First-principles data

Task: estimate the PBE0 result for K2NiF4-type Ca2SiO4 (I4/mmm) (-1% biaxial strain in the (100) plane).
Answer: wavenumber of the lowest-lying optical phonon at the Brillouin zone centre (negative if imaginary) 202.4 cm^-1

Task: estimate the PET-MAD-S 1.6 (machine-learned potential) result for Y$_{4}$AsS$_{3}$ (I4/mmm).
Answer: mean atomic volume 22.0 Å³/atom

Q: What does DD-RSH-CAM give for the gallium aluminum nitride GaAl$_{7}$N$_{8}$ (Cmmm)?
A: The theoretical smallest valence-to-conduction band gap at the same k-point is 5.931 eV.

Task: estimate the TM result for intermetallic NbCu$_{2}$Al$_{3}$ (P4/mmm).
Answer: mean atomic volume 14.0 Å³/atom

Q: What does optB88-vdW give for intermetallic Ru$_{4}$Al$_{9}$In$_{3}$ (P2/m) (remark: doubtful: it includes the strain energy of another functional's geometry)?
A: The ΔH$_{f}$ is -0.38 eV/atom.

Q: What does PET-OMat-S (machine-learned potential) give for the titanium aluminum nitride Ti$_{6}$Al$_{2}$N (P-3m1)?
A: The ΔH$_{f}$ is -0.68 eV/atom.

Measurements on GaPO4 (P3121) find a static permittivity of 6.1 (along a, constant stress).
Q: What does PBEsol give for α-cristobalite gallium(III) phosphate?
A: The ε$_{s}$ is 5.0.

Q: What does PBEsol give for LaOsSi3 (I4mm) (-2% biaxial strain in the (001) plane)?
A: The mean density of states in a window of roughly ±0.2 eV centred on E$_{F}$ is 0.371 states/eV per atom, the strain-induced change in total energy is 10.02 meV atom⁻¹ and the mean biaxial stress (tension positive) is -4.687 GPa.

Task: estimate the vdW-DF-C09 result for the magnesium mercury sulfide MgHgS$_{2}$ (R-3m) (pressure: 6 GPa).
Answer: theoretical smallest valence-to-conduction band gap at the same k-point 1.346 eV

Task: estimate the AM05 result for the yttrium gold germanide Y$_{2}$AuGe (Amm2).
Answer: mean density of states in a window of roughly ±0.2 eV centred on E$_{F}$ 0.507 states/eV per atom and ⟨v$_{F}$⟩ 3.402 10⁵ m/s

Q: What does HSE06 give for Hf2VIn (P4/mmm)?
A: The theoretical band gap E$_{g}$ is 0.00 eV.

Task: estimate the WC result for the cesium sodium lithium selenide Cs$_{2}$NaLiSe$_{2}$ (P-4m2).
Answer: ΔH$_{f}$ -1.31 eV/atom

Task: estimate the PET-OMat-S (machine-learned potential) result for the calcium gold germanide CaAuGe (P-6m2) (at the lattice parameters of BaAuGe).
Answer: wavenumber of the lowest-lying optical phonon at the Brillouin zone centre (negative if imaginary) 25.86 cm^-1

Task: estimate the Stillinger-Weber (force field) result for Hg$_{3}$ZnSeTe$_{3}$ (Pmm2) (remark: without LO-TO splitting).
Answer: highest phonon wavenumber at q = 0 (without LO–TO splitting) 260 cm^-1

Task: estimate the MS-B86bl result for LaZn2P2 (I4/mmm) (on the lattice of LaCu2P2).
Answer: mean density of states in a window of roughly ±0.2 eV centred on E$_{F}$ 0.328 states/eV per atom

Task: estimate the PBEsol result for Hf$_{3}$TaC$_{2}$N$_{2}$ (P4/mmm).
Answer: ΔH$_{f}$ -1.37 eV/atom

Task: estimate the MACE-MPA-0 (machine-learned potential) result for intermetallic Nb$_{3}$Al$_{5}$ (Fmm2) (remark: without LO-TO splitting).
Answer: highest phonon wavenumber at q = 0 (without LO–TO splitting) 311 cm^-1

Task: estimate the PBEsol result for intermetallic AgCu$_{3}$Al$_{2}$ (P3m1).
Answer: intrinsic resistivity at 300 K 6.5 μΩ·cm

As measured, Pd3Sn (Pm-3m) has a volume of 15.61 Å³/atom (diffraction).
Q: What does r2SCAN give for intermetallic Pd$_{3}$Sn (Pmmn)?
A: The mean atomic volume is 16.0 Å³/atom.

Task: estimate the PBEsol result for intermetallic V$_{3}$Mo$_{3}$Sn$_{2}$ (R32).
Answer: C33 323.3 GPa, C44 111.9 GPa, isotropic Poisson ratio (VRH) 0.296, aggregate compressional wave velocity V$_{P}$ 6.106 km/s, shear sound speed (polycrystalline) 3.286 km/s and Debye temperature derived from elastic moduli 439.1 K

Q: What does r2SCAN+D3(BJ) give for SBr (Aea2) (at 4 GPa)?
A: The theoretical smallest valence-to-conduction band gap at the same k-point is 2.070 eV.

Experimentally, SiSe2 (Ibam) has a volume of 28.28 Å³/atom (diffraction).
Task: estimate the PBEsol result for silicon(IV) selenide (I-42d).
Answer: mean atomic volume 25.4 Å³/atom

Q: What does PET-OMAD-S (machine-learned potential) give for the copper gallium nitride Cu$_{6}$Ga$_{2}$N (Fm-3m) (remark: without LO-TO splitting)?
A: The highest phonon wavenumber at q = 0 (without LO–TO splitting) is 484 cm^-1.

Q: What does HSE06 give for Zn$_{8}$SnGe$_{3}$O$_{16}$ (Cm)?
A: The E$_{mix}$ (ref. Zn$_{2}$GeO$_{4}$ and Zn$_{2}$SnO$_{4}$, both Imma) is 1.181 meV atom⁻¹.

Experiment gives unstrained MgSe (halite type, Fm-3m) a density of 4.27 g/cm³. Experiment gives unstrained MgSe (rock salt, Fm-3m) a = 5.46 Å (300 K, X-ray diffraction).
Task: estimate the r2SCAN result for rock-salt magnesium selenide (uniaxial strain ∥ [111]: -3%).
Answer: lattice parameter a 5.435 angstrom, mass density 4.278 g/cm3, mean nearest-neighbour distance 2.717 angstrom, shortest Mg–neighbor distance in the first coordination shell 2.717 angstrom, longest Mg bond length in the first coordination shell 2.717 angstrom and mean lateral strain ε$_{lat}$ 0.676 %

Task: estimate the HSE06 result for CdAlSbSe (R3m) (-1.2% biaxial strain parallel to (0001)).
Answer: theoretical band gap E$_{g}$ 1.20 eV

Task: estimate the sX-LDA result for intermetallic NaLi$_{2}$LaBi$_{2}$ (P-3m1) (remark: doubtful: the gap is so narrow that the bands may be crossed or inverted).
Answer: theoretical smallest valence-to-conduction band gap at the same k-point 0.909 eV

Q: What does LDA (VWN) give for the yttrium ruthenium phosphide Y$_{2}$RuP (Amm2)?
A: The mean density of states in a window of roughly ±0.2 eV centred on E$_{F}$ is 0.539 states/eV per atom and the ⟨v$_{F}$⟩ is 3.326 10⁵ m/s.

Q: What does SevenNet-l3i5 (machine-learned potential) give for the zirconium vanadium nitride ZrV$_{2}$N (P4/nmm)?
A: The C44 is 32.49 GPa, the isotropic Poisson ratio (VRH) is 0.341, the aggregate compressional wave velocity V$_{P}$ is 6.446 km/s, the shear sound speed (polycrystalline) is 3.167 km/s and the Debye temperature derived from elastic moduli is 444.5 K.

Task: estimate the BEEF-vdW result for intermetallic HfCo$_{2}$Ag (P4/mmm).
Answer: aggregate compressional wave velocity V$_{P}$ 4.777 km/s, shear sound speed (polycrystalline) 2.637 km/s and Debye temperature derived from elastic moduli 358.1 K

Task: estimate the vdW-DF3-opt2 result for K2LaYO4 (P2/m).
Answer: wavenumber of the lowest-lying optical phonon at the Brillouin zone centre (negative if imaginary) 88.27 cm^-1

Task: estimate the SevenNet-0 (machine-learned potential) result for potassium hexafluoroniobate(V) (Fm-3m).
Answer: ΔH$_{f}$ -3.07 eV/atom